Within PBEsol, Ag4GeS8SnZn2 (space group P1) is found to have an average volume per atom of 21.6 A^3/atom.
BaN2Sn (space group P4/nmm) was studied in PBEsol, where its average volume per atom equals 17.6 A^3/atom.
In experiments on unstrained BaSiF6 (R-3m), the volume is 13.08 Å³/atom (diffraction). BaSiF6 (space group Fm-3m) (+1.5% biaxial strain in the (001) plane) was studied in vdW-DF-cx, where its average volume per atom equals 20.3 A^3/atom.
Ge2STe (space group Cm) was studied in HSE06, where its average volume per atom equals 24.5 A^3/atom.
Within optB88-vdW, Pt3SSe5 (space group P3m1) is found to have an average volume per atom of 20.9 A^3/atom.
Within LDA, Ag2LiO6Pd3 (space group P2/m) is found to have an average volume per atom of 12.1 A^3/atom.
As measured, unstrained WSe2 (P63/mmc) has a volume of 20.26 Å³/atom (diffraction). 3R-tungsten diselenide (+0.5% biaxial strain in the (0001) plane) was studied in HSE06+D3(BJ), where its average volume per atom equals 19.0 A^3/atom.
Within r2SCAN, BaLaPt4 (space group F-43m) is found to have an average volume per atom of 20.5 A^3/atom.
Within PBEsol, MgAg2GeS4 (space group P-42m) is found to have an average volume per atom of 21.7 A^3/atom.
AlGa3PSb3 (space group Cm) was studied in sX-LDA, where its average volume per atom equals 25.7 A^3/atom.
Within BEEF-vdW, As2CuSc3Te2 (space group P-4m2) is found to have an average volume per atom of 30.3 A^3/atom.
Within WC, PbSi5C6 (space group Pmm2) is found to have an average volume per atom of 11.4 A^3/atom.
ZrTi2Ni3Si3 (space group P3m1) was studied in PBEsol, where its average volume per atom equals 14.7 A^3/atom.
Within PBEsol, Ga2SSe2 (space group Cm) is found to have an average volume per atom of 23.2 A^3/atom.
Within r2SCAN+rVV10, K2NiF4-type rubidium tetrafluorozincate is found to have an average volume per atom of 16.3 A^3/atom.
Within PBEsol, AuGe2K (space group P4/mmm) is found to have an average volume per atom of 42.9 A^3/atom.
Within PET-OMAD-S (machine-learned potential), As2In5N2Sb (space group R3m) is found to have an average volume per atom of 23.6 A^3/atom.
Within PBEsol, Ba2AgAs (space group R3m) is found to have an average volume per atom of 38.0 A^3/atom.
Within CAM-B3LYP, BaCuP (space group P-6m2) is found to have an average volume per atom of 23.9 A^3/atom.
In the lab, InY2 (P63/mmc) shows a volume of 28.26 Å³/atom (diffraction). InY2 (space group P63/mmc) was studied in HSE06, where its average volume per atom equals 28.6 A^3/atom.
KSbTe2 (space group R3m) was studied in HSE03, where its average volume per atom equals 35.9 A^3/atom.
Mo3Nb2Ta (space group Amm2) was studied in HSE12s, where its average volume per atom equals 16.5 A^3/atom.
Within MACE-MPA-0 (machine-learned potential), Au2GaMn (space group Fm-3m) (+1.2% uniaxial strain along [110]) is found to have an average volume per atom of 16.8 A^3/atom.
Mo2ZrN (space group Cmmm) was studied in r2SCAN, where its average volume per atom equals 14.7 A^3/atom.
GaNb6Pt (space group Pm-3) was studied in OFR2, where its average volume per atom equals 16.9 A^3/atom.
Experiment gives unstrained WO3 (P21/c) a volume of 13.22 Å³/atom (diffraction). Within PBEsol, γ-tungsten(VI) oxide (-2% uniaxial strain along [100]) is found to have an average volume per atom of 13.6 A^3/atom.
Cu2LaO2ScTe2 (space group P4mm) was studied in HSE06, where its average volume per atom equals 18.8 A^3/atom.
Within optPBE-vdW, SSb (space group P-3m1) is found to have an average volume per atom of 26.8 A^3/atom.
Ge2NbSc2Ta (space group P-4m2) was studied in rev-vdW-DF2, where its average volume per atom equals 19.0 A^3/atom.
Within HSE06, MoPdTi (space group P4/nmm) is found to have an average volume per atom of 15.4 A^3/atom.
In the lab, unstrained F6NiSn (R-3) shows a volume of 13.18 Å³/atom (diffraction). F6NiSn (space group R-3) (-3% uniaxial strain along [0001]) was studied in PBEsol, where its average volume per atom equals 13.1 A^3/atom.
Measurements on unstrained Pt3V (I4/mmm) find a volume of 14.58 Å³/atom (diffraction). Within PET-OMat-S (machine-learned potential), TiAl3-type Pt3V (+0.75% uniaxial strain along [110]) is found to have an average volume per atom of 15.0 A^3/atom.